B2 RuAl (space group Pm-3m), (110) surface, 12.6 Å film / PBE (remark: doubtful: it includes the strain energy of another functional's geometry) / surface energy: 2.28 J/m²
AuCuSb2 (space group P-3m1) / PBEsol+D3 / density of states within about 0.2 eV of the Fermi level: 0.419 states/eV per atom / mean Fermi velocity: 8.374 10⁵ m/s
Hf3 N6 Ti2 Zr1 (space group C2/m, No. 12) / SevenNet-0 (machine-learned potential) / bulk modulus: 290 GPa
Al1 Ga1 N2 (space group R3m, No. 160), phosphorus dopant on a nitrogen site (PN) (next to 1 Al and 3 Ga), 1 out of 14 / SevenNet-0 (machine-learned potential) / substitution energy: 3.47 eV
GeSe2 (space group Ibam) / HSE06@PBE / calculated band gap: 1.37 eV; vs observed: GeSe2 (amorphous): optical gap = 2.24 eV (298 K, approximate)
SnSi (space group Pmma), (100) surface, 8.4 Å film, hydrogen-capped / LDA / calculated band gap: 1.02 eV
Ge6 S3 Se2 Te1 (space group P3m1, No. 156), neutral tellurium on the selenium site (TeSe) (site 1 of 2), supercell size: 36 atoms / PBEsol / mean outward shift of the defect site's first shell of neighbours: 0.087 Å / largest shift of a host atom: 0.130 Å
Cd1 Ge1 O6 Si1 Zn1 (space group R3, No. 146) / MACE-MPA-0 (machine-learned potential) / volume: 9.8 Å³ per atom
In1 Sn3 (space group I4/mmm, No. 139) / PET-OMAD-S (machine-learned potential) / shear modulus (Hill average): 7.80 GPa / Young's modulus (Hill average): 22.27 GPa / elastic constant C11: 58.65 GPa / elastic constant C12: 48.44 GPa / elastic constant C13: 49.68 GPa / elastic constant C33: 51.29 GPa
Al4 As3 P1 (space group Pmm2, No. 25) / PBE / calculated band gap: 1.31 eV
EuAg2Au3 (space group P6/mmm) / PBE / largest spin moment on one atom: 6.772 μB
Al2NP (space group R3m), (11-20) surface, 6.9 Å film / PBE (remark: doubtful: it includes the strain energy of another functional's geometry) / surface energy: 0.44 J/m²
Fe1 S1 Te1 Zr6 (space group P-6, No. 174) / MACE-MPA-0 (machine-learned potential) / shear modulus (Hill average): 50.43 GPa / Young's modulus (Hill average): 133.0 GPa / highest zone-centre vibration of the computed cell: 260.8 cm⁻¹ / energy of mixing from Zr6FeTe2 and Zr6FeS2 in the P-62m structure: -11.16 meV/atom / Poisson's ratio (Hill average): 0.319 / longitudinal speed of sound in a polycrystal: 5.175 km/s
CdI2-type magnesium chloride / PBE+D3(BJ) / volume: 22.1 Å³ per atom; vs observed: volume = 22.68 Å³/atom (diffraction)
Co2HfSi2 (space group I4/mmm), (100) surface, 3.7 Å film / PBE / density of states within about 0.2 eV of the Fermi level: 0.832 states/eV per atom
Hf2 S2 Se1 Te1 (space group P3m1, No. 156), neutral sulfur vacancy (VS) (site 4 of 4), supercell size: 36 atoms / optB88-vdW (remark: doubtful) / density of states within about 0.4 eV of the Fermi level: 0.302 states/eV per atom